First-principles data

1. amorphous indium-gallium oxide (1:2 In:Ga), O atom (neighbours Ga at 1.86 Å (which has 5 O), Ga at 1.89 Å (3 O), Ga at 1.99 Å (5 O); 3.02 Å from the defect) at an O vacancy (charge +1; the missing O was bonded to 3 Ga; nearest metals Ga at 1.9 Å, Ga at 2.0 Å, Ga at 2.5 Å, In at 3.2 Å and Ga at 3.3 Å): DFT (r2SCAN) (remark: not checked against measurements; a learned potential made the glass; it may ionize in a larger cell; this form is never the stable one in HSE06) ¹⁷O a_iso -64.6 MHz, smallest-magnitude principal value of the ¹⁷O hyperfine tensor -53.9 MHz, oxygen-17 principal hyperfine parameter A of intermediate magnitude -54.3 MHz, ¹⁷O hyperfine principal value (largest in magnitude) -85.5 MHz
2. N occupying the oxygen site in amorphous 5:1:6 In-Ga-Zn oxide, O site, bond lengths before defect formation: 1.83 Å to Ga, 1.90 Å to Zn, 2.20 Å to In, εF at CBM, vs. ½N2 and ½O2: HSE06 (relaxed in HSE06) (remark: a learned potential made the glass; not checked against measurements, and a related check on crystals missed; one site in one model) E_form, charge state +1 4.40 eV, E_form, charge state 0 4.35 eV, E_form, charge state -1 4.34 eV
3. diamond cubic Si in Fd-3m, Ge_Si center, defect conc. 1E20/cm³, charge 0: r2SCAN + T-matrix and Boltzmann transport (remark: this method missed its lab check) average inverse relaxation time for phonon-defect scattering at 1 THz (mass term only) 0.072 ns⁻¹, average inverse relaxation time for phonon-defect scattering at 1.5 THz (mass term only) 0.43 ns⁻¹, average inverse relaxation time for phonon-defect scattering at 2 THz (mass term only) 1.8 ns⁻¹, average inverse relaxation time for phonon-defect scattering at 3 THz (mass term only) 35 ns⁻¹, average inverse relaxation time for phonon-defect scattering at 4 THz (mass term only) 81 ns⁻¹, average inverse relaxation time for phonon-defect scattering at 6 THz (mass term only) 39 ns⁻¹
4. gas-phase reaction Hf(CH3O)(MeCp)2(CH3) + B(OH)(OSiH3)2 → Hf(OB(OSiH3)2)(CH3O)(MeCp)(CH3) + MeCpH, second reactant: a molecular model of boron's hydroxyl; surface modeled: silica; MeCpH: 1-methylcyclopentadiene: ωB97X-D3(BJ) length of the reacting Hf–C bond in the first reactant 2.50 Å, Mayer bond order of the reacting Hf-C bond in the first reactant 1.63, first reactant's Hirshfeld charge on hafnium 0.56 e, reacting H-O bond distance in reactant 2 0.96 Å, Mayer bond order of the reacting H-O bond in the second reactant 0.91
5. alpha-Al2O3 in R-3c: DFT-PBEsol lattice parameter a 4.773 Å, lattice constant c 13.008 Å; vs lab value: a = 4.758, c = 12.991 Å (sapphire, 298 K)
6. amorphous HfO2 with 6.7 OH per nm², C atom (bonded to 3 C) of intact adsorbed benzaldehyde, coverage 0.84 per nm²: r2SCAN ΔSCF on r2SCAN+rVV10 geometries (remark: not checked against measurements; one small patch, and a learned potential made the glass) core-level C 1s binding-energy shift (relative to C bonded to 3 C in gaseous benzaldehyde) -0.63 eV, initial-state part of the C 1s shift (relative to C bonded to 3 C in gaseous benzaldehyde) 0.48 eV, final-state (screening) part of the C 1s shift (relative to C bonded to 3 C in gaseous benzaldehyde) -1.11 eV
7. an isolated pair of neutral Sr and La atoms, lowest electronic state found, relative to the separate atoms: scalar-relativistic LDA (remark: not checked against measurements) pair potential V(r) at r = 2.4 Å 0.497 eV, pair potential V(r) at r = 2.6 Å -0.254 eV, pair potential V(r) at r = 2.8 Å -0.654 eV, pair potential V(r) at r = 3 Å -0.839 eV
8. B2 AlRu in Pm-3m: optB88-vdW//rev-vdW-DF2 in VASP formation energy per atom -0.65 eV/atom; vs lab value: formation enthalpy = -109 kJ/mol (calorimetry)
9. C49 ZrSi2, (001) single crystal, in-plane transport perpendicular to [100], fully diffuse surface scattering (p = 0): r2SCAN + a Boltzmann size-effect model (remark: not checked against measurements; its bulk resistivity comes from a calculation that missed its lab check) resistivity of a 5 nm wide square wire at 295 K 121 μΩ-cm, resistivity of a 10 nm wide square wire at 295 K 77.4 μΩ-cm, resistivity of a 20 nm wide square wire at 295 K 55.0 μΩ-cm
10. gaseous TaCl(OEt), name: chloro(ethoxo)tantalum: ωB97M-V//ωB97X-D3(BJ) (remark: not checked against measurements; a ground state's spin is unsure; spin-contaminated) vertical ionisation energy (VIE) 7.49 eV, AIE 7.20 eV, VEA 0.73 eV, adiabatic electron affinity 0.83 eV
11. the gas-phase abstraction Ru(cymene)(tmm) + H → Ru(cyclo[C(C(CH3)2)CHCHC(CH3)CHCH])(tmm) + H2, cymene: p-cymene, tmm: trimethylenemethane: ωB97X-D3(BJ) entropy change of the reaction at 298 K and 1 bar 21.6 J/(mol K), reaction zero-point energy change ΔE_ZPE -10.6 kJ mol⁻¹
12. gas-phase dissociative ionization e⁻ + TeMe(SiH3) → Te(SiH3) + CH3⁺ + 2 e⁻: B2GP-PLYP-D3(BJ)//ωB97X-D3(BJ) (remark: not checked against measurements) Eth (thermochemical, 0 K) 11.91 eV
13. (101)-oriented orthorhombic PtSi surface in Pnma, outer planes as cut: Pt/Pt/Si/Si at depths of 0.0/0.1/0.2/0.9 Å, axes: 5.7 × 3.6 × 6.0 Å: r2SCAN+rVV10//rev-vdW-DF2 (remark: not checked against measurements) vacuum work function 5.13 eV; vs lab value: PtSi (Pnma): work function = 4.97 eV
14. K–Rb pair (neutral atoms, isolated), lowest electronic state found, relative to the separated-atom limit: scalar-relativistic CCSD(T) (remark: not checked against measurements) pair potential V(r) at r = 2.6 Å 0.792 eV, pair potential V(r) at r = 2.8 Å 0.333 eV, pair potential V(r) at r = 3 Å 0.034 eV, pair potential V(r) at r = 3.25 Å -0.215 eV, pair potential V(r) at r = 3.5 Å -0.372 eV
15. Σ53 (6-41)[11-2] symmetric tilt grain boundary in CsCl-type IrAl: DFT (r2SCAN) shortest Al–Al interatomic distance 2.70 Å, minimum Al-Ir internuclear distance 2.37 Å, shortest Ir–Ir interatomic distance 2.48 Å
16. α-quartz SiO2, Au_i center: G₀W₀@r2SCAN + r2SCAN relaxation energies (remark: a lower state may be missing; spin-orbit coupling matters here, and is left out; less sure for a partly filled d or f shell; the host's gap may be too narrow; not converged with the cell's size; not checked against measurements) (+1/−1) CTL above the VBM 6.07 eV